Within PET-OMAD-S (machine-learned potential), neutral Sb on the In site (next to 3 P and 1 Sb) in ordered InP0.5Sb0.5 (P3m1, trigonal) (36-atom cell, from the pure elements) is found to have a formation energy E_f of 1.28 eV.
A (0001) slab of D019 SnNi3 (4.2 Å film) was studied in GGA-PBEsol, where its D(E) averaged from about 0.2 eV below to about 0.2 eV above EF equals 1.419 states/eV per atom.
Within r²SCAN, a (001) slab of AgTa (P4/nmm, tetragonal) (12.1 Å film) is found to have a D(E) averaged from about 0.2 eV below to about 0.2 eV above EF of 1.091 states/eV per atom.
A sheet of Sc2Te3 was studied in r2SCAN+rVV10, where its electron affinity equals 4.78 eV.
Within GGA-PBE, Bi incorporated on the Ti sublattice in SnTiSe4 (P3m1, trigonal) (1 in 4) (remark: doubtful: it includes the strain energy of another functional's geometry) is found to have a substitution energy E_sub of 2.63 eV.
A (100) slab of ordered Hf0.5Zr0.5O2 (Cmmm, orthorhombic) (10.2 Å film) was studied in r²SCAN, where its mean nearest-neighbour (NN) spacing equals 2.017 angstrom, its vertical distance between the film's topmost and bottommost nuclei equals 9.444 angstrom and its shortest interatomic distance equals 1.957 angstrom.
Neutral Nb on the Sr site (site 1 of 2) in TiNb2Sr3O9 (P-3m1, trigonal) (30-atom cell) was studied in GGA-PBEsol, where its average outward movement of the atoms coordinating the defect site equals 0.013 angstrom and its maximum host-atom displacement Δr_max equals 0.111 angstrom.
Within r2SCAN+D4, a neutral S vacancy (site 2 of 2) in Cd5S2SeTe2 (Cm, monoclinic) (30-atom cell, from the pure elements) (remark: doubtful: it includes the strain energy of another functional's geometry) is found to have a formation energy E_f of 3.12 eV.
Within PBE+D3(BJ), a (111) slab of fluorite CeO2 (9.5 Å film) is found to have a specific surface energy of 1.01 J/m². In the lab, CeO2 (Fm-3m) shows a mean surface energy of 1.16 J/m² (surface enthalpy, anhydrous surface, averaged over facets, calorimetry on nanoparticles).
Within rev-vdW-DF2, a sheet of GeSb2Te4 (R3m, rhombohedral) (2 layers) (remark: doubtful) is found to have a work function φ of 4.40 eV.
Within PW91, beta-Si3N4 (remark: doubtful: it includes the strain energy of another functional's geometry) is found to have a formation energy of -1.13 eV/atom. As measured, it has a formation enthalpy of -828 kJ/mol (powder, 298.15 K, fluorine combustion calorimetry).
A sheet of CdGeI6 (P312, trigonal) (1 layer) was studied in PBE+D3, where its IP equals 6.05 eV.
A neutral Ga vacancy (site 2 of 4) in Ga4In2AsSb5 (Pm, monoclinic) (24-atom cell) was studied in r²SCAN, where its D(E) averaged from about 0.4 eV below to about 0.4 eV above EF equals 0.302 states/eV per atom.
A (110) slab of β-Co (6.1 Å film) was studied in GGA-PBEsol, where its work function φ equals 4.62 eV. In experiments on Co (fcc, Fm-3m), the work function is 5 eV.
Within GGA-PBE, a (110) slab of rock-salt KCl (20.3 Å film) is found to have an electron affinity of 1.43 eV. Experiment gives KCl (Fm-3m) an electron affinity of 0.4 eV.
Within GGA-PBEsol, a neutral Al-on-Ti antisite in TiAl3 (Cmmm) (36-atom cell) is found to have a D(E) averaged from about 0.4 eV below to about 0.4 eV above EF of 0.556 states/eV per atom.